Simulation summary

rhombohedral Hf₃Zr₃AlGe (space group R-3, no. 148); DFT (r2SCAN); density 9.198 g/cm3; mean nearest-neighbour distance 2.801 Å; lattice parameter along the a axis 7.741 Å; c-axis length 18.97 Å; Ge-site bond length averaged over the 12 nearest neighbours 3.061 Å
monoclinic ordered In₀.₇₅Ga₀.₂₅N (space group Pm, no. 6); GFN1-xTB (tight binding); volume 16.1 Å³ per atom
rhombohedral LaScAl₂O₆ (space group R32, no. 155); optB88-vdW; volume 10.6 Å³ per atom
monoclinic ordered Si₀.₅Ge₀.₅ (space group C2/m, no. 12), +1.5% biaxial strain in the (100) plane; GW (G0W0@PBE); calculated minimum vertical band gap 0.897 eV
tetragonal Ba₂ZrSnO₆ (space group P4/mmm, no. 123), +1.5% biaxial strain in the (100) plane; DFT (PBEsol); lowest q = 0 optical phonon frequency ν_opt (minus sign if imaginary) 81.99 cm⁻¹; average high-frequency dielectric constant 4.832
orthorhombic Ca₄FeTaO₈ (space group Cmmm, no. 65); SevenNet-l3i5 (machine-learned potential) (remark: without LO-TO splitting); highest optical phonon frequency at Γ 864 cm⁻¹
tetragonal MnFe₂Ni₉ (space group P4/mmm, no. 123), +0.8% biaxial strain in the (001) plane; DFT (PBEsol); volume 10.7 Å³ per atom
Nb2MoO6 (space group P42/mnm), -0.75% uniaxial strain along [001]; DFT (r2SCAN); lattice parameter along the a axis 4.934 Å; c-axis length 8.518 Å; density 6.050 g/cm3; mean nearest-neighbour distance 2.015 Å; smallest first-neighbour distance of molybdenum 2.056 Å; maximum first-shell Mo–neighbour separation r_max 2.096 Å
monoclinic Pt₃PdGe₂Si₂ (space group Pm, no. 6), -1.6% uniaxial strain along [100]; PET-OMAD-S (machine-learned potential); volume 15.4 Å³ per atom
In2Sb2SeTe5, sheet; DFT (PBEsol); mean nearest-neighbour distance 2.876 Å; thickness between the outermost atoms 7.251 Å; lattice parameter along the a axis 4.200 Å; b 7.103 Å; In-site bond length averaged over the 6 nearest neighbours 2.957 Å
InAlN2 (space group P3m1), +0.75% uniaxial strain along [0001]; DFT (PBEsol) (remark: without LO-TO splitting); highest optical phonon frequency at Γ 700 cm⁻¹
rhombohedral cobaltous oxide (CoO) (space group R3m, no. 160), -2% biaxial strain in the (0001) plane; DFT (PBEsol); strain along the (0001) plane normal 2.280 %
tetragonal indium monobismuthide (InBi) (space group P4/nmm, no. 129); PBE+D3(BJ) (remark: doubtful); DOS within ~0.2 eV of EF 0.295 states/eV per atom
monoclinic CoNi₃Ge₂Si₂ (space group Pm, no. 6); MACE-MPA-0 (machine-learned potential); heat of formation -0.40 eV/atom
tetragonal lithium tetrathiophosphate (Li₃PS₄) (space group I-42m, no. 121), +1.5% biaxial strain in the (110) plane, other dimensions held; DFT (PBE); strain energy Es 1.858 meV/atom; average in-plane stress (tensile positive) 1.031 GPa
hexagonal Ti₃Co₃Ge₂Si (space group P-62m, no. 189), +1% biaxial strain in the (0001) plane; MACE-MPA-0 (machine-learned potential); volume 13.6 Å³ per atom
tetragonal ordered MnCd₀.₅Zn₀.₅ (space group P4/mmm, no. 123); DFT (PBE); calculated band gap 0.00 eV
rhombohedral RbBiO₂ (space group R-3m, no. 166); MACE-MPA-0 (machine-learned potential); volume 19.3 Å³ per atom
HfZrSe4, sheet, +3% uniaxial strain along a shortest lattice vector; DFT (r2SCAN); ionization potential (IP) 5.82 eV
trigonal ordered AlAs₀.₅Sb₀.₅ (space group P3m1, no. 156), +2% uniaxial strain along [1-100]; DFT (r2SCAN); calculated minimum vertical band gap 0.719 eV
orthorhombic WCoIr (space group Imma, no. 74); AM05; magnetic moment per atom 0.33 μ_B/atom
tetragonal germanium oxide (GeO₂) (space group I-4m2, no. 119), +1% biaxial strain in the (100) plane; DFT (PBE); calculated band gap 3.41 eV [measured: unstrained GeO2 (rutile, P42/mnm): band gap = 4.6 eV (single crystal, spectroscopic ellipsometry)]
orthorhombic ZnMnTe₂ (space group Pmmm, no. 47); TPSS; DOS within ~0.4 eV of EF 0.252 states/eV per atom; highest spin magnetic moment among all atomic sites 4.035 μ_B
hexagonal Pt₆PbSi₂ (space group P-6, no. 174); DFT (PBEsol); heat of formation -0.42 eV/atom